First-principles data

When BaHfAs2 (P63/mmc) is calculated with r2SCAN, the cell volume per atom is 26 Å^3/atom.
We ran PBEsol on ZrAuAl (P6_3mc) and found that its cell volume per atom is 18 Å^3/atom.
We ran r2SCAN+rVV10 on V6Mo3MnCr2 (Cmmm) and found that its D(E) averaged from about 0.4 eV below to about 0.4 eV above EF is 0.751 states/eV per atom.
When RbBaP (P6_3/mmc) is calculated with LAK, the orientationally averaged effective hole mass (harmonic average) is 0.308 m_e.
When Sc2AlTl (Fm-3m) is calculated with PET-OMat-S (machine-learned potential) (remark: without LO-TO splitting), the highest optical phonon frequency at Γ is 229 cm^-1.
When Mo4Ni3 (P6/mmm) is calculated with PET-OMat-S (machine-learned potential), the ΔHf is 0.0 eV per atom.
When SrCaBi4O8 (Cm) is calculated with r2SCAN+D3(BJ), the highest Γ-point phonon frequency of the simulation cell is 683.9 cm^-1 and the ΔE_mix vs. C2/m SrBi2O4 and C2/m CaBi2O4 is 3.052 meV atom⁻¹.
When α-GeTe (R3m) (-1% uniaxial strain along [1-100]) is calculated with r2SCAN, the calculated lowest direct bandgap is 0.863 eV.
When GaAlB3N5 (R3m) (+1.5% biaxial strain in the (0001) plane) is calculated with HSEsol, the calculated E_gap is 3.8 eV.
We ran r2SCAN on Ti2CuAl3 (Pm) and found that its D(E) averaged from about 0.2 eV below to about 0.2 eV above EF is 0.503 states/eV per atom, its ħω_p (directional average) is 3.560 eV and its directionally averaged resistivity–mean free path product is 16.65 10⁻¹⁶ Ω m².
When In3Ga2P3As2 (Imm2) is calculated with r2SCAN (remark: without LO-TO splitting), the highest optical phonon frequency at Γ is 345 cm^-1.
When BaSi (Cmcm) is calculated with PBEsol (remark: doubtful), the mean Fermi speed is 3.285 10⁵ m/s.
We ran LDA on α-NSe and found that its cell volume per atom is 16 Å^3/atom.
Experiment gives unstrained HfSiO4 (amorphous) a band gap of 6.0 eV. We ran LDA on zircon-type hafnium orthosilicate (-1% biaxial strain in the (110) plane) and found that its calculated E_gap is 5.4 eV.
Measurements on unstrained KMgF3 (Pm-3m) find a thermal conductivity of 10 W/(m K) (295 K). We ran PBEsol on cubic perovskite potassium magnesium trifluoride (+2.25% shear strain between [001] and [110]) and found that its frequency of the lowest Γ-point optical mode (negative values denote imaginary frequencies) is 139.2 cm^-1, its average κL at 300 K is 6.050 W/(m·K) and its average κL at 300 K (isotopically pure) is 6.099 W/(m·K).
When AgSc2AsSe2 (I-4m2) is calculated with PBEsol, the cell volume per atom is 27 Å^3/atom.
Experimentally, unstrained Mg2V2O7 (P-1) has a static permittivity of 10.5 (polycrystal, microwave dielectric measurement). When triclinic magnesium pyrovanadate (-3% biaxial strain in the (010) plane) is calculated with r2SCAN, the static k value is 11.
When Ru5Ni (P-6m2) is calculated with r2SCAN, the frequency of the lowest Γ-point optical mode (negative values denote imaginary frequencies) is 81.60 cm^-1.
We ran PBEsol on Rb2CaCl2I2 (I4/mmm) (+2% biaxial strain in the (001) plane) (remark: without LO-TO splitting) and found that its highest optical phonon frequency at Γ is 239 cm^-1.
We ran AM05 on C16 Zr2Ni (+2.25% uniaxial strain along [110]) and found that its D(E) averaged from about 0.2 eV below to about 0.2 eV above EF is 1.055 states/eV per atom.
When MgZr3 (I4/mmm) is calculated with BEEF-vdW, the frequency of the lowest Γ-point optical mode (negative values denote imaginary frequencies) is 107.5 cm^-1.
We ran optB86b-vdW on Hg5S2SeTe2 (R3m) (remark: doubtful: it includes the strain energy of another functional's geometry) and found that its ΔHf is -0.1 eV per atom.
When Al2S2Te (I4_1md) is calculated with PBEsol, the orientationally averaged effective hole mass (harmonic average) is 1.725 m_e, the G_Hill is 20.11 GPa, the isotropic Young's modulus in the Voigt–Reuss–Hill (VRH) scheme is 48.68 GPa, the stiffness matrix element C11 is 60.58 GPa and the stiffness matrix element C12 is 9.23 GPa.
When Zr4TiMoN6 (P3m1) is calculated with HSE06, the D(E) averaged from about 0.4 eV below to about 0.4 eV above EF is 0.355 states/eV per atom.